Relaxed structures from a DFT study of In2O3 (Ia-3) with Ti on 1.56% of the In sites (4.8×10²⁰ cm⁻³); periodic array of neutral dopants, site beside 6 O, at the undoped r2SCAN lattice

They can include metastable forms, forms that only their symmetry keeps from distorting, and reference structures, such as a clean host or a free molecule. Many lattices were held, and may come from another functional.

A doped cell (63 In, 96 O and 1 Ti atoms), relaxed in r2SCAN on the undoped crystal's lattice:
160
Lattice="0 10.1568 10.1568 10.1568 0 10.1568 10.1568 10.1568 0" pbc="T T T"
O 8.732 8.827 0.972
O 6.05 6.5 1.346
O 3.732 4.105 1.43
In 7.281 5.08 2.537
In 7.952 10.157 2.539
In 5.079 7.621 2.882
In 10.157 12.695 2.883
O 4.11 1.431 3.741
O 3.745 6.049 3.657
O 6.418 9.183 3.659
O 11.495 11.125 3.654
O 6.058 3.659 3.778
O 9.174 8.703 3.756
O 1.436 3.738 4.111
O 6.521 6.417 4.115
O 8.732 11.486 4.106
In 5.076 0.008 5.077
In 7.637 2.893 5.084
In 0.002 5.078 5.081
In 5.096 5.096 5.085
In 10.152 5.071 5.094
In 2.539 7.277 5.075
In 7.606 7.943 5.098
In 10.156 10.144 5.076
In 12.701 12.355 5.082
O 3.711 3.736 6.049
O 6.496 1.391 6.058
O 11.572 8.807 6.058
O 6.509 11.494 6.051
O 8.585 6.294 6.21
O 4.12 6.498 6.421
O 6.045 8.735 6.419
O 11.122 11.575 6.417
O 9.187 13.813 6.42
O 9.142 3.714 6.469
O 1.352 6.047 6.503
O 11.464 6.051 6.507
O 8.815 9.13 6.505
O 13.893 11.129 6.506
O 6.526 4.207 6.606
In 5.082 2.539 7.285
In 10.156 7.609 7.302
In 2.892 5.078 7.618
Ti 7.929 5.078 7.618
In 7.276 10.147 7.616
In 12.351 10.154 7.619
In 17.433 10.167 7.619
In 7.957 15.235 7.618
In 10.156 2.548 7.933
In 5.082 7.618 7.95
In 15.233 7.619 7.956
In 10.155 12.694 7.959
O 6.526 5.949 8.629
O 8.815 1.027 8.731
O 11.464 4.105 8.728
O 3.736 9.184 8.729
O 13.892 9.185 8.732
O 8.814 11.113 8.726
O 11.508 14.266 8.732
O 9.142 6.443 8.767
O 0.965 8.739 8.818
O 11.117 8.72 8.829
O 6.046 11.562 8.816
O 16.201 11.578 8.816
O 14.277 13.815 8.814
O 9.187 16.657 8.815
O 8.585 3.862 9.025
O 3.711 6.421 9.186
O 13.804 6.414 9.184
O 6.496 8.766 9.178
O 16.665 8.82 9.184
O 11.579 11.497 9.186
O 8.733 13.888 9.19
In 5.096 5.061 10.15
In 10.152 5.086 10.141
In 17.762 12.371 10.137
In 10.156 0.013 10.159
In 12.691 2.876 10.162
In 15.23 5.078 10.159
In 7.637 7.264 10.152
In 2.544 7.959 10.153
In 12.7 7.96 10.16
In 5.076 10.149 10.159
In 10.16 10.16 10.162
In 15.235 10.152 10.16
In 7.615 12.349 10.156
In 12.696 13.037 10.16
In 10.159 15.235 10.154
In 7.618 17.434 10.156
O 11.574 6.419 11.116
O 8.735 8.809 11.121
O 3.652 11.495 11.129
O 13.81 11.496 11.124
O 6.499 13.889 11.142
O 16.678 13.897 11.121
O 11.592 16.576 11.125
O 11.103 3.66 11.481
O 6.058 6.498 11.458
O 4.11 8.726 11.495
O 14.267 8.73 11.497
O 9.185 11.58 11.499
O 19.331 11.611 11.479
O 11.127 13.813 11.5
O 8.82 6.036 11.563
O 11.499 9.187 11.584
O 6.418 11.121 11.58
O 16.574 11.13 11.577
O 13.902 14.265 11.578
O 8.82 16.206 11.579
O 11.495 19.345 11.581
In 10.162 7.62 12.354
In 5.081 12.698 12.364
In 15.236 12.693 12.354
In 10.157 17.775 12.352
In 12.352 5.082 12.694
In 2.88 10.157 12.696
In 7.96 10.157 12.696
In 13.04 10.157 12.696
In 12.352 15.232 12.697
In 17.438 15.234 12.698
In 10.162 12.693 13.038
In 15.237 17.773 13.028
O 6.418 9.192 13.812
O 11.499 11.127 13.808
O 8.82 14.278 13.829
O 18.976 14.264 13.812
O 13.889 16.209 13.805
O 11.127 6.501 13.891
O 9.185 8.733 13.892
O 14.267 11.584 13.895
O 16.206 13.814 13.89
O 11.103 16.654 13.911
O 16.655 16.581 14.25
O 13.81 8.817 14.267
O 8.735 11.505 14.271
O 11.574 13.895 14.275
O 13.808 18.976 14.263
In 7.615 7.965 15.236
In 10.16 10.154 15.23
In 15.235 10.162 15.232
In 12.7 12.354 15.232
In 17.775 13.036 15.236
In 15.23 15.235 15.233
In 12.691 17.437 15.23
O 11.579 8.817 16.206
O 13.804 13.9 16.208
O 18.889 16.582 16.202
O 11.117 11.594 16.563
O 14.251 16.663 16.573
O 16.203 18.908 16.576
O 8.814 9.201 16.666
O 13.892 11.129 16.66
O 16.571 14.266 16.658
In 10.155 7.62 17.433
In 15.233 12.694 17.435
In 12.351 10.159 17.773
In 13.029 15.235 17.774
O 16.571 16.205 18.891
O 14.251 13.807 18.975
O 11.572 11.506 19.334

A doped cell (63 In, 96 O and 1 Ti atoms), relaxed in r2SCAN on the undoped crystal's lattice:
160
Lattice="0 10.1568 10.1568 10.1568 0 10.1568 10.1568 10.1568 0" pbc="T T T"
Ti 0 0 0
In 5.078 5.078 0
O 8.834 8.891 0.822
O 6.058 6.515 1.333
O 3.734 4.111 1.428
In 7.279 5.09 2.535
In 7.983 10.138 2.524
In 5.074 7.616 2.881
In 10.178 12.686 2.876
O 6.427 9.186 3.643
O 4.111 1.428 3.734
O 6.054 3.659 3.735
O 3.735 6.054 3.659
O 9.189 8.735 3.682
O 11.505 11.118 3.662
O 1.428 3.734 4.111
O 6.499 6.42 4.106
O 8.739 11.497 4.06
In 5.078 0 5.078
In 7.616 2.881 5.074
In 0 5.078 5.078
In 5.076 5.076 5.076
In 10.157 5.078 5.078
In 2.535 7.279 5.09
In 7.611 7.956 5.071
In 5.078 10.157 5.078
In 10.158 10.157 5.074
In 12.703 12.355 5.086
O 8.732 6.419 6.042
O 11.573 8.812 6.045
O 6.508 11.495 6.039
O 6.515 1.333 6.058
O 3.659 3.735 6.054
O 9.186 3.643 6.427
O 4.106 6.499 6.42
O 6.042 8.732 6.419
O 11.124 11.577 6.419
O 9.188 13.805 6.413
O 6.42 4.106 6.499
O 11.495 6.039 6.508
O 1.333 6.058 6.515
O 8.81 9.185 6.475
O 13.9 11.125 6.508
In 5.09 2.535 7.279
In 10.155 7.612 7.273
In 2.881 5.074 7.616
In 7.956 5.071 7.611
In 17.437 10.136 7.627
In 7.273 10.155 7.612
In 12.352 10.155 7.618
In 7.959 15.227 7.611
In 10.138 2.524 7.983
In 5.071 7.611 7.956
In 15.227 7.611 7.959
In 10.159 12.695 7.962
O 11.497 4.06 8.739
O 6.419 6.042 8.732
O 3.682 9.189 8.735
O 13.895 9.189 8.736
O 8.814 11.121 8.729
O 11.501 14.269 8.741
O 8.891 0.822 8.834
O 9.185 6.475 8.81
O 11.121 8.729 8.814
O 6.045 11.573 8.812
O 16.254 11.574 8.817
O 14.275 13.806 8.818
O 9.196 16.652 8.809
O 0.822 8.834 8.891
O 8.735 3.682 9.189
O 3.643 6.427 9.186
O 13.805 6.413 9.188
O 6.475 8.81 9.185
O 16.652 8.809 9.196
O 11.585 11.499 9.193
O 8.736 13.895 9.189
In 2.524 7.983 10.138
In 7.627 17.437 10.136
In 12.686 2.876 10.178
In 5.078 5.078 10.157
In 10.157 5.074 10.158
In 7.612 7.273 10.155
In 12.695 7.962 10.159
In 5.074 10.158 10.157
In 10.157 10.157 10.157
In 15.239 10.155 10.157
In 17.79 12.331 10.175
In 7.618 12.352 10.155
In 12.701 13.04 10.158
In 10.157 15.239 10.155
O 11.577 6.419 11.124
O 8.729 8.814 11.121
O 3.662 11.505 11.118
O 13.838 11.504 11.129
O 6.508 13.9 11.125
O 16.67 13.886 11.128
O 11.579 16.631 11.124
O 19.492 11.48 11.423
O 11.118 3.662 11.505
O 6.039 6.508 11.495
O 4.06 8.739 11.497
O 14.269 8.741 11.501
O 9.193 11.585 11.499
O 11.129 13.838 11.504
O 11.423 19.492 11.48
O 8.812 6.045 11.573
O 11.499 9.193 11.585
O 6.419 11.124 11.577
O 16.631 11.124 11.579
O 13.894 14.272 11.582
O 8.817 16.254 11.574
In 10.175 17.79 12.331
In 10.155 7.618 12.352
In 5.086 12.703 12.355
In 15.242 12.703 12.358
In 12.355 5.086 12.703
In 2.876 10.178 12.686
In 7.962 10.159 12.695
In 13.04 10.158 12.701
In 12.358 15.242 12.703
In 17.432 15.24 12.698
In 10.158 12.701 13.04
In 15.224 17.779 13.034
O 6.413 9.188 13.805
O 11.504 11.129 13.838
O 8.818 14.275 13.806
O 18.98 14.255 13.798
O 13.894 16.208 13.815
O 11.125 6.508 13.9
O 9.189 8.736 13.895
O 14.272 11.582 13.894
O 16.208 13.815 13.894
O 11.128 16.67 13.886
O 13.806 8.818 14.275
O 8.741 11.501 14.269
O 11.582 13.894 14.272
O 16.654 16.578 14.26
O 13.798 18.98 14.255
In 7.611 7.959 15.227
In 10.155 10.157 15.239
In 12.703 12.358 15.242
In 17.779 13.034 15.224
In 15.238 15.238 15.238
In 12.698 17.432 15.24
O 13.815 13.894 16.208
O 18.885 16.579 16.203
O 11.574 8.817 16.254
O 11.124 11.579 16.631
O 14.26 16.654 16.578
O 16.203 18.885 16.579
O 8.809 9.196 16.652
O 13.886 11.128 16.67
O 16.578 14.26 16.654
In 10.136 7.627 17.437
In 15.24 12.698 17.432
In 12.331 10.175 17.79
In 13.034 15.224 17.779
O 16.579 16.203 18.885
O 14.255 13.798 18.98
O 11.48 11.423 19.492
